With DFT (PBEsol), we obtain for Si2Se3S (C2) an electron band mass of 0.48 mₑ.
With DFT (PBEsol), we obtain for Pb3Ga3Ge2SbO14 (P321, trigonal) a calculated band gap of 2.61 eV.
With r2SCAN+D3(BJ), we obtain for La4O2TeS3 (Cm, monoclinic) a direction-averaged hole mass mh (harmonic mean) of 0.592 mₑ.
Calculations on HfScZn2 (Fm-3m) with DFT (LDA) yield a heat of formation of -0.29 eV/atom.
Calculations on CdCu6In (P-6m2, hexagonal) with optB86b-vdW (remark: doubtful) yield a DOS within ~0.2 eV of EF of 0.329 states/eV per atom.
Calculations on Ca2Pd2CoNiP4 (C222) with DFT (r2SCAN) yield a DOS within ~0.2 eV of EF of 0.456 states/eV per atom, a spin polarization P close to the Fermi level of -20.42 % and a highest spin magnetic moment among all atomic sites of 1.391 μB.
Calculations on Ag2HgSiTe4 (Pmn2_1, orthorhombic) with hybrid DFT (HSE06) yield a calculated band gap of 0.79 eV.
Calculations on BaPbI (R-3m, rhombohedral) (+3% uniaxial strain along [11-20]) with rev-vdW-DF2 yield a cell volume per atom of 45.7 Å³ per atom.
With TM, we obtain for Y3NiZn2Al3 (P-62m, hexagonal) a DOS within ~0.2 eV of EF of 0.647 states/eV per atom.
With DFT (PBEsol), we obtain for chalcopyrite BeGeP2 a cell volume per atom of 17.3 Å³ per atom.
Calculations on NaRb2TlF6 (R-3, rhombohedral) (-0.75% biaxial strain in the (0001) plane) with TM yield a strain energy of 0.654 meV/atom and a mean in-plane stress (negative in compression) of -0.509 GPa.
Calculations on ordered W0.75Mo0.25N (Pm, monoclinic) with HISS+SOC yield a DOS within ~0.2 eV of EF of 0.535 states/eV per atom.
With sX-LDA, we obtain for CdZn3Se4 (Pmm2) a calculated band gap of 1.89 eV. Experimentally, CdZn3Se4 (alloy, F-43m) has a band gap of 2.46 eV (film, 15 K, photoluminescence).
With PBEsol+U, we obtain for NaPrSe2 (R-3m, rhombohedral) a net magnetization of 0.50 μ_B/atom.
Calculations on TiVGe (P4/nmm) (+1.2% shear strain between [001] and [110]) with optB88-vdW yield a DOS within ~0.2 eV of EF of 0.569 states/eV per atom.
With r2SCAN+D3(BJ)-ATM, we obtain for Cu2AgAl3S6 (C2) an electron band mass of 0.25 mₑ.
Calculations on ordered BeHg0.5Zn0.5Te2 (Pmm2, orthorhombic) with B1WC yield a calculated band gap of 1.76 eV.
With DFT (r2SCAN), we obtain for GeBiF5 (C2/c, monoclinic) (remark: doubtful) an electron band mass of 0.64 mₑ.
With WC, we obtain for ordered Cs0.5Rb0.5AuBrF2 (Cm, monoclinic) (remark: doubtful: it relaxed to a cell whose proportions differ from the given one's by over 8%) an electron band mass of 7.22 mₑ.
Calculations on Cs2RuBr6 (Fm-3m, cubic) with OFR2 yield a cell volume per atom of 32.3 Å³ per atom.
Calculations on hexagonal diamond Sn (P63/mmc) (-1.5% biaxial strain in the (0001) plane) with DFT (LDA) yield a calculated band gap of 0.00 eV. Measurements on unstrained Sn (Fd-3m) find a band gap of 0 eV (at an unstated temperature).
With GFN1-xTB (tight binding), we obtain for ordered In0.8Al0.2N (Imm2, orthorhombic) (+2.4% uniaxial strain along [010], other dimensions held) a strain energy of 3.992 meV/atom and a uniaxial stress σ (positive in tension) of 3.194 GPa.
Calculations on CaB2TiO6 (R-3c, rhombohedral) with HISS+SOC yield a calculated band gap of 5.98 eV.
With DFT (LDA), we obtain for Cd3Hg3Se5Te (P3m1) a cell volume per atom of 28.8 Å³ per atom.